First-principles data

## trigonal HfSn₂S₄Se₂ (No. 156)
DFT-HSE06 results
computed maximum gap around the Fermi energy: 1.302 eV
computed highest occupied to lowest unoccupied eigenvalue gap: 1.302 eV

## ScInN2 (P-3m1), Ge substituting for In (site 2 of 2), 1 in 9
DFT-PBE results
computed maximum gap around the Fermi energy: 0.686 eV
computed highest occupied to lowest unoccupied eigenvalue gap: 0.000 eV

## Hf3TiO8 (I-42m)
HSE03 results
computed maximum gap around the Fermi energy: 4.748 eV
computed highest occupied to lowest unoccupied eigenvalue gap: 4.748 eV

## γ-Li₃BN₂, nitrogen-site silicon (SiN), 1 in 8
DFT-PBEsol results
remark: doubtful
computed maximum gap around the Fermi energy: 0.883 eV

## tetragonal Ba₃ZrSn₂O₉ (No. 123)
DFT-PBEsol results
computed maximum gap around the Fermi energy: 1.472 eV
computed highest occupied to lowest unoccupied eigenvalue gap: 1.472 eV

## trigonal GaAl₂PAs₂ (No. 156), neutral gallium vacancy defect (VGa), 24-atom cell
HSE06+D3(BJ) results
remark: doubtful: the moment doesn't fit the electron count, so bands are partly filled on this k-mesh
computed maximum gap around the Fermi energy: 0.988 eV
computed highest occupied to lowest unoccupied eigenvalue gap: 0.000 eV
cell spin magnetic moment: 1.5 μB
largest local magnetic moment (spin contribution): 0.238 μB

## rhombohedral ordered AlTe₀.₅Se₀.₅ (No. 160)
HSE06@PBE results
computed maximum gap around the Fermi energy: 1.368 eV
computed highest occupied to lowest unoccupied eigenvalue gap: 1.368 eV

## Ba2SnO4 (Pbam), Ga substituting for Sn, 1 in 4
optB88-vdW results
computed maximum gap around the Fermi energy: 2.399 eV
computed highest occupied to lowest unoccupied eigenvalue gap: 0.000 eV

## 4H-SiC, silicon-site gallium (GaSi) (site 2 of 2), 1 in 16
r2SCAN+D3(BJ) results
computed maximum gap around the Fermi energy: 2.316 eV
computed highest occupied to lowest unoccupied eigenvalue gap: 0.000 eV
expt.: undoped SiC (4H, P63mc): band gap = 3.23 eV (indirect)

## Hf₃S₄Se₂, two-dimensional crystal
DFT-HSE06 results
computed maximum gap around the Fermi energy: 1.549 eV
computed highest occupied to lowest unoccupied eigenvalue gap: 1.549 eV

## monoclinic GaAl₅N₆ (No. 8), neutral gallium-on-aluminum antisite (GaAl) (site 1 of 5), 36-atom cell
DFT (LDA) results
computed maximum gap around the Fermi energy: 3.806 eV
computed highest occupied to lowest unoccupied eigenvalue gap: 3.806 eV

## Ga3Al2P5 (Cm), Ge substituting for P (site 4 of 5), 1 in 15
DFT-PBE results
computed maximum gap around the Fermi energy: 1.229 eV
computed highest occupied to lowest unoccupied eigenvalue gap: 0.000 eV

## cubic ordered Sc₀.₂₅Al₀.₇₅N (No. 221), nitrogen-site oxygen (ON) (next to 6 Al), 25% O
DFT-HSE06 results
computed maximum gap around the Fermi energy: 1.730 eV
computed highest occupied to lowest unoccupied eigenvalue gap: 0.000 eV

## InAl2Sb2As (P3m1), Si substituting for Sb (next to 4 Al), 1 in 8
DFT-PBEsol results
computed maximum gap around the Fermi energy: 0.246 eV
computed highest occupied to lowest unoccupied eigenvalue gap: 0.000 eV

## demicheleite-(Cl) (BiSCl) (No. 62)
r2SCAN+D3(BJ) results
computed maximum gap around the Fermi energy: 2.074 eV
computed highest occupied to lowest unoccupied eigenvalue gap: 2.074 eV
expt.: band gap = 1.89 eV (SbSI type)

## rhombohedral ScAlO₃ (No. 161)
HSE06+D3(BJ) results
computed maximum gap around the Fermi energy: 6.717 eV
computed highest occupied to lowest unoccupied eigenvalue gap: 6.717 eV

## tetragonal AlPS₄ (No. 112), aluminum-site zinc (ZnAl), 1 in 4
r2SCANh results
remark: doubtful: the moment doesn't fit the electron count, so bands are partly filled on this k-mesh
computed maximum gap around the Fermi energy: 2.973 eV
computed highest occupied to lowest unoccupied eigenvalue gap: 0.000 eV
cell spin magnetic moment: 0.748 μB
largest local magnetic moment (spin contribution): 0.070 μB

## tetragonal ordered Mg₀.₅Zn₀.₅O (No. 115)
PBEsol+D3(BJ) results
computed maximum gap around the Fermi energy: 1.908 eV
computed highest occupied to lowest unoccupied eigenvalue gap: 1.908 eV
expt.: Mg0.5Zn0.5O (alloy): band gap = 4.5 eV (film, metastable solid solution)

## trigonal ordered CuIn₀.₅Al₀.₅Se₂ (No. 164)
DFT-PBEsol results
computed maximum gap around the Fermi energy: 0.323 eV
computed highest occupied to lowest unoccupied eigenvalue gap: 0.323 eV

## orthorhombic ordered Hf₀.₂₅Zr₀.₂₅Ti₀.₅O₂ (No. 35)
SCAN results
computed maximum gap around the Fermi energy: 2.665 eV
computed highest occupied to lowest unoccupied eigenvalue gap: 2.665 eV

## rhombohedral GaAlO₃ (No. 155)
HSE06@PBE results
computed maximum gap around the Fermi energy: 5.981 eV
computed highest occupied to lowest unoccupied eigenvalue gap: 5.981 eV
expt.: GaAlO3 (alloy, R-3c): band gap = 6.45 eV (film, XPS energy-loss onset)

## trigonal ordered MgS₀.₂₅Te₀.₇₅ (No. 156), tellurium-site selenium (SeTe) (site 3 of 3), 1 in 12
PBE+D4 results
remark: doubtful
computed maximum gap around the Fermi energy: 1.752 eV

## monoclinic ScCu₃In₂O₆ (No. 12), neutral hydrogen interstitial (Hᵢ), 36-atom cell
DFT-PBEsol results
remark: doubtful: the moment doesn't fit the electron count, so bands are partly filled on this k-mesh
computed maximum gap around the Fermi energy: 0.749 eV
computed highest occupied to lowest unoccupied eigenvalue gap: 0.000 eV

## rhombohedral Cs₂HF (No. 166), neutral hydrogen vacancy defect (VH), 28-atom cell
HSE06@PBE results
computed maximum gap around the Fermi energy: 3.041 eV
computed highest occupied to lowest unoccupied eigenvalue gap: 1.115 eV
cell spin magnetic moment: 1 μB
largest local magnetic moment (spin contribution): 0.013 μB